YScAlN3 (space group C2/m, monoclinic)
functional: optB88-vdW
calculated smallest valence-to-conduction band gap at the same k-point: 1.161 eV

CdZn3S4 (space group Cm, monoclinic), pressurized to 12 GPa
functional: PBE+D3(BJ)
calculated smallest valence-to-conduction band gap at the same k-point: 2.086 eV
expt.: Cd0.25Zn0.75S (alloy, P63mc): band gap 3.2 eV (film, optical absorption)

ReO3-type tungstic oxide, -1.5% [110] uniaxial strain
functional: PBEsol
calculated smallest valence-to-conduction band gap at the same k-point: 1.515 eV
expt.: unstrained WO3 (P21/c): smallest direct gap 3.5 eV (direct optical gap, photoelectrochemical)

Hf3TiO8 (space group P-4m2, tetragonal), at the lattice parameters of Hf3ZrO8
functional: PBE
calculated smallest valence-to-conduction band gap at the same k-point: 2.300 eV

AlInN2 (space group Pmma, orthorhombic)
functional: HSE06@PBE
calculated smallest valence-to-conduction band gap at the same k-point: 1.660 eV
expt.: Al0.5In0.5N (alloy, wurtzite, P63mc): optical gap 2.56 eV (film, sputtered on sapphire, degenerate n-type 10^20-10^21 cm-3, Burstein-Moss shifted)

β-tin(II) sulfide
functional: PBE
calculated smallest valence-to-conduction band gap at the same k-point: 0.683 eV
expt.: SnS (alpha-SnS, orthorhombic Pnma): smallest direct gap 1.39 eV (single crystal, 27 K, spectroscopic ellipsometry)

SrTiO3 (space group Amm2)
functional: SCAN
calculated smallest valence-to-conduction band gap at the same k-point: 2.637 eV
expt.: SrTiO3 (cubic perovskite): smallest direct gap 3.75 eV (Γ-Γ)

NbVO5 (space group Cm, monoclinic), (001) biaxial strain, ε = +1.6%
functional: LDA
calculated smallest valence-to-conduction band gap at the same k-point: 1.741 eV

zinc(II) oxide (space group F-43m, cubic)
functional: vdW-DF-C09
calculated smallest valence-to-conduction band gap at the same k-point: 0.779 eV
expt.: band gap 3.27 eV (zinc blende)

Cu2InAlO4 (space group P-3m1, trigonal)
functional: HSEsol
calculated smallest valence-to-conduction band gap at the same k-point: 3.280 eV

Hf3ZrO8 (space group P-4m2, tetragonal)
functional: GLLB-SC
calculated smallest valence-to-conduction band gap at the same k-point: 7.492 eV

HCdOBr (space group P6_3mc, hexagonal)
functional: HSE06@PBE
calculated smallest valence-to-conduction band gap at the same k-point: 2.671 eV